Simulation summary

HSE06 hybrid DFT run on Al2Te3 (Cc, no. 9) finished: theoretical least direct gap = 2.26 eV [experiment: Al2Te3 (wurtzite, P63mc): optical gap 2.2 eV (300 K)]
HSE06 hybrid DFT run on SrGeO3 (P-1, no. 2) finished: theoretical least direct gap = 5.45 eV [experiment: SrGeO3 (cubic perovskite, Pm-3m): smallest direct gap 3.5 eV]
HSE06 hybrid DFT run on Zn3SeS2 (Cc, no. 9) finished: theoretical least direct gap = 2.90 eV, density = 4.48 g/cm³, energy above competing phases = 6 meV/atom
HSE06 hybrid DFT run on Ag2GaAlTe4 (I-4) finished: theoretical least direct gap = 1.59 eV, theoretical band gap with spin-orbit coupling = 1.37 eV
HSE06 hybrid DFT run on Cd2Si2SbAs3 (C2, no. 5) finished: theoretical least direct gap = 1.09 eV, density = 5.12 g/cm³, energy above competing phases = 33 meV/atom
HSE06 hybrid DFT run on SnLi2GeS4 (I-42m, no. 121) finished: theoretical least direct gap = 2.46 eV
r²SCANh run on MoLaO4 (C2/c, no. 15) finished: theoretical least direct gap = 1.08 eV, theoretical band gap with spin-orbit coupling = 1.08 eV, density = 6.05 g/cm³, energy above competing phases = 11 meV/atom
HSE06 hybrid DFT run on Ag2S3 (Fdd2, no. 43) finished: theoretical least direct gap = 2.23 eV, theoretical band gap with spin-orbit coupling = 2.21 eV, density = 4.04 g/cm³, energy above competing phases = 59 meV/atom
HSE06 hybrid DFT run on Cr4GaAgS8 (F-43m, no. 216) finished: theoretical least direct gap = 1.81 eV
r²SCAN+U run on Rh2MgGe2O8 (Imm2, no. 44) finished: theoretical least direct gap = 2.10 eV, theoretical band gap with spin-orbit coupling = 1.97 eV
HSE06 hybrid DFT run on Zn2SiO4 (R-3, no. 148) finished: theoretical least direct gap = 4.78 eV, density = 4.22 g/cm³, energy above competing phases = -42 meV/atom [experiment: band gap 5.4 eV (willemite), density 4.17 g/cm³ (willemite, X-ray density from cell)]
r2SCAN meta-GGA run on Nd3PS3 (R3c) (remark: 4f levels left out) finished: theoretical least direct gap = 1.18 eV
HSE06 hybrid DFT run on RbCO2N4 (C2/c, no. 15) finished: theoretical least direct gap = 2.71 eV, density = 2.54 g/cm³, energy above competing phases = 708 meV/atom
HSE06 hybrid DFT run on WK2O4 (C2/m, no. 12) finished: theoretical least direct gap = 6.40 eV
HSE06 hybrid DFT run on AlGaTe3 (Cc, no. 9) finished: theoretical least direct gap = 1.83 eV
r²SCAN+rVV10 run on Pd3P2S8 (P-3m1, no. 164) finished: theoretical least direct gap = 1.82 eV